First-principles data

At the r2SCAN+U level, KFeBr4 (space group #82) shows a cell volume per atom of 36 Å^3/atom. According to DFT-r2SCAN, Na3Fe2O6 (space group #5) has a cell volume per atom of 11 Å^3/atom. At the DFT-r2SCAN level, alpha-ThSi2-type lanthanum disilicide (space group #141) shows a cell volume per atom of 22 Å^3/atom. According to r2SCAN+rVV10, sodium antimony disulfide (NaSbS2) (space group #43) has a cell volume per atom of 23 Å^3/atom. When NaSbS2 (P-1) is measured, the volume is 23.95 Å³/atom (diffraction).